First-principles data

Cs3KAu4 [Pm-3m, No. 221] was studied in r2SCAN, where its energy of formation equals -0.28 eV per atom.
Within PBEsol, LaNiGa [P4/nmm, No. 129] is found to have a density of states within about 0.2 eV of the Fermi level of 0.654 states/eV per atom, an elastic constant C11 of 133.8 GPa, an elastic constant C12 of 18.33 GPa, an elastic constant C13 of 76.23 GPa, an elastic constant C33 of 76.37 GPa and an elastic constant C44 of 2.24 GPa.
In experiments on unstrained MnCo2Al (Fm-3m), the saturation moment per atom is 1.01 μB (bulk). Within PBEsol, L21 MnCo2Al (under biaxial strain of -0.8% in the (001) plane) is found to have a net moment of 1.00 μB per atom.
CaGeIn4Se8 [R3m] (on the lattice of CaGeIn4S8) was studied in AM05 (remark: doubtful: a control may not isolate what it is meant to, or may not be quite as described), where its density of states within about 0.4 eV of the Fermi level equals 0.157 states/eV per atom.
HfTi4S10 [C2/m, No. 12] was studied in GW (G0W0@r2SCAN), where its calculated smallest direct gap equals 1.115 eV.
Ba2SrZr3O9 [P3m1, No. 156] (lattice fixed to that of Ba2SrTi3O9) was studied in HSE06, where its calculated smallest direct gap equals 5.160 eV.
Within HSE06, Al3In3P4As2 [P3m1, No. 156] is found to have a calculated smallest direct gap of 1.657 eV.
Within HSE06, Cd2SbI [I-42d, No. 122] is found to have a calculated band gap of 1.40 eV.
Na2Fe2OSe2 [I4/mmm] was studied in LDA (remark: doubtful: it includes the strain energy of another functional's geometry), where its energy of formation equals -0.76 eV per atom.
Measurements on P (Cmce) find a highest zone-centre phonon of 467 cm⁻¹ (orthorhombic A17 black phosphorus, Raman). Within rVV10, black phosphorus (P) (remark: without LO-TO splitting) is found to have a top optical phonon of 452 cm⁻¹.
Hf4CN2 [I4/mmm] was studied in r2SCAN, where its energy of formation equals -1.43 eV per atom.
Within r2SCAN+rVV10, TaPt6Sn [P4/mmm, No. 123] is found to have an energy of formation of -0.57 eV per atom.
Ag2PAsO6 [P-1] was studied in PBEsol, where its calculated smallest direct gap equals 0.863 eV.
Hf4Zr [I4/m, No. 87] was studied in HSE06, where its energy of formation equals 0.11 eV per atom.
IrRuPt2O8 [Immm, No. 71] was studied in PBEsol, where its net moment equals 0.00 μB per atom.
Within PBEsol, ZnInGaTe4 [I-4, No. 82] is found to have an energy of formation of -0.32 eV per atom.
zinc-blende indium bismuthide was studied in PBEsol, where its density of states within about 0.4 eV of the Fermi level equals 0.131 states/eV per atom, its shear modulus (Hill average) equals 14.42 GPa, its Young's modulus (Hill average) equals 38.14 GPa, its elastic constant C11 equals 48.09 GPa, its elastic constant C12 equals 29.64 GPa and its elastic constant C44 equals 19.46 GPa.
Ga4BAs5 [I-4m2] (-1% uniaxial strain along [100]) was studied in PBEsol+D3, where its calculated smallest direct gap equals 0.516 eV.
Within r2SCAN, bismuth oxysulfide (Bi2O2S) [P-3m1, No. 164] (remark: without LO-TO splitting) is found to have a top optical phonon of 389 cm⁻¹.
Within r2SCAN, BaHBrCl [Pm, No. 6] (at a pressure of 4 GPa) (remark: without LO-TO splitting) is found to have a top optical phonon of 4391 cm⁻¹.
In3PAs2 [P6_3mc, No. 186] was studied in r2SCAN (remark: without LO-TO splitting), where its top optical phonon equals 326 cm⁻¹.
Cs3SO4F [P-43m, No. 215] was studied in HSE06, where its calculated smallest direct gap equals 6.155 eV.
Within HSE06+D3, LaHTeSe [Pm, No. 6] is found to have a lowest optical phonon at the zone centre (negative if imaginary) of 48.36 cm⁻¹.
LiNi2P2 [Fmmm, No. 69] was studied in HSE06, where its calculated band gap equals 0.00 eV.
Within AFQMC, magnesium boron nitride (Mg3BN3) [P6_3/mmc, No. 194] is found to have a cohesive energy of 4.590 eV/atom.
Ti4ZnSiC2 [P-6m2, No. 187] was studied in PBEsol, where its resistivity at 300 K equals 25.1 μΩ cm.
Within r2SCAN, ZnInCd3 [Cm, No. 8] is found to have a lowest optical phonon at the zone centre (negative if imaginary) of 44.69 cm⁻¹.
Within HSE06, TiTa2Al2 [P4/mbm] is found to have a volume of 16.7 Å³ per atom.
Experiment gives RbH (cubic, Fm-3m) a density of 2.6 g/cm³ (298 K). rubidium hydride (RbH) [Pm-3m, No. 221] was studied in HSE06, where its lattice constant a equals 3.595 Å, its density equals 3.092 g/cm³ and its mean distance to the nearest neighbour equals 3.113 Å.
In2AsP [P4/mmm, No. 123] was studied in r2SCAN, where its volume equals 21.9 Å³ per atom.
BaMgAgGe2 [I-4m2, No. 119] was studied in PBEsol, where its energy of formation equals -0.47 eV per atom.
Cd5Cu [P4/mmm, No. 123] was studied in MS-PBEl, where its density of states within about 0.2 eV of the Fermi level equals 0.359 states/eV per atom.